First-principles data

| Crystal | Space group | Case | measured | Method | Remark | Result |
|---|---|---|---|---|---|---|
| AgNiC4N4 | Cmcm | - | - | rev-vdW-DF2+U | - | largest spin moment on one atom 0.516 μB |
| BaRuAs | P4/nmm | - | - | MACE-MPA-0 (machine-learned potential) | - | volume 28.9 Å³/atom |
| Zn2CdSe3 | Imm2 | - | - | GGA-PBEsol | doubtful | mean electronic relative permittivity 7.685; long-wavelength refractive index (mean over directions) 2.772 |
| AlAg5 | P4/mmm | +1.5% [100] uniaxial strain | - | EAM (force field) | - | lowest optical phonon at the zone centre (negative if imaginary) 51.22 cm⁻¹ |
| TaTl3Te4 | I-43m | - | - | GGA-PBEsol | doubtful | hole mass (harmonic mean over directions) 0.496 m_e |
| BiLu2Te | R-3m | - | - | r²SCAN | - | lowest optical phonon at the zone centre (negative if imaginary) 73.66 cm⁻¹ |
| Nb4Ta3 | I4/mmm | (110) plane strained biaxially by -1.5% | - | PET-OMat-S (machine-learned potential) | - | volume 18.2 Å³/atom |
| Ba2Sr2CaO5 | Cm | - | - | rigid-ion Morse (force field) | - | volume 17.8 Å³/atom |
| NbTaTi2Ge2 | P-4m2 | - | - | revTPSS | - | energy of formation -0.55 eV/atom |
| delta′-niobium mononitride | P63/mmc | (11-20) plane strained biaxially by +1% | unstrained NbN (P63/mmc): volume 10.55 Å³/atom (diffraction) | DFT-LDA | - | volume 10.3 Å³/atom |
| Pt2Pd4Ge3 | Amm2 | - | - | BEEF-vdW | doubtful: the cell and its end members may not have kept one structure | energy of mixing from Pt2Ge and Pd2Ge in the P-62m structure -31.97 meV/atom |
| AlAg2Na2 | Immm | - | - | HSE | - | computed band gap 0.00 eV |
| Al2GaHf | I4/mmm | - | - | HSE | - | energy of formation -0.47 eV/atom |
| Pt3Zn | I4/mmm | - | - | GGA-PBEsol | - | resistivity from phonons at 300 K (in the basal plane) 32.05 μΩ cm; resistivity from phonons at 300 K (along c) 38.66 μΩ cm; electron-phonon coupling constant λ 0.542; electrons' mean free path at 300 K 3.588 nm |
| Co2Sc3Mg | P4/mmm | - | - | r²SCAN | - | volume 18.4 Å³/atom |
| Mo4Hf | R-3m | - | - | HSE | - | elastic constant C33 320.9 GPa; elastic constant C44 127.5 GPa; Poisson's ratio (Hill average) 0.317; longitudinal speed of sound in a polycrystal 5.682 km/s; transverse speed of sound in a polycrystal 2.941 km/s; elastic Debye temperature 386.3 K |
| Mn4Mg4Si3Ge | I4mm | +1.5% strain along [110], no Poisson relaxation | - | r2SCAN+rVV10 | not the ground state; doubtful: the cells may be in different spin or electronic states, so their differences needn't come from the stated change | net moment 0.88 μB/atom |
| beta-cobalt monoaluminide | - | +3% (111) biaxial strain, out-of-plane dimension fixed | unstrained CoAl (Pm-3m): band gap 0 eV (metallic, no gap) | r²SCAN | - | computed band gap 0.00 eV |
| NaInS2 | P3m1 | - | - | HSE06+BSE | - | refractive index at 589 nm with excitons 2.608 |
| Na3H2F | P-3m1 | - | - | PBEsol+D3(BJ) | - | mean electronic relative permittivity 2.703; long-wavelength refractive index (mean over directions) 1.644; birefringence (extraordinary less ordinary index) -0.055 |
| Sc3ZnGa3Ge2 | P-62m | - | - | r²SCAN | - | volume 17.6 Å³/atom |
| Cd2SeS | P-4m2 | - | - | HSE | - | energy of mixing from CdS and CdSe in the F-43m structure 6.040 meV/atom |
| BaPb2F6 | Immm | - | - | r²SCAN | - | mean electron mass 0.80 m_e |
| Rh3V2Nb | P4/mmm | - | - | r²SCAN | - | lattice constant a 2.773 Å; lattice constant c 11.03 Å; density 9.859 g/cm³; mean distance to the nearest neighbour 2.631 Å |
| CuLaTe | P-6m2 | lattice fixed to that of LaPdTe | - | rev-vdW-DF2 | - | density of states within about 0.2 eV of the Fermi level 0.243 states/eV per atom; mean Fermi velocity 3.463 10⁵ m/s |
| Ga2NbHf3N2 | P3m1 | - | - | PBEsol+DMFT | - | largest lasting moment of a d shell in the paramagnet 0.115 μB; largest instantaneous moment of a d shell 1.696 μB; mass enhancement of the quasiparticles 1.048 |
| potassium bismuth disulfide (KBiS2) | R3m | at p = 3 GPa | KBiS2 (alloy, Fm-3m) at ambient pressure: band gap 1.23 eV (diffuse reflectance) | DD-RSH-CAM | - | computed smallest direct gap 2.645 eV |
| B2BrI5 | Pm | - | - | B1WC | - | computed band gap 3.76 eV |
| SnHfScN | P-6m2 | - | - | DFT-LDA | doubtful: it includes the strain energy of another functional's geometry | energy of formation -1.45 eV/atom |
| TiGa2Al2O8 | C2/m | - | - | HSE | - | highest zone-centre vibration of the computed cell 882.8 cm⁻¹; energy of mixing from Ga4TiO8 and Al4TiO8 in the C2/m structure 8.874 meV/atom |
| GaAgGeSe4 | I-4 | - | - | GGA-PBEsol | - | bulk modulus 36 GPa |
| La2O | P4/mmm | - | - | TM | - | computed band gap 0.00 eV |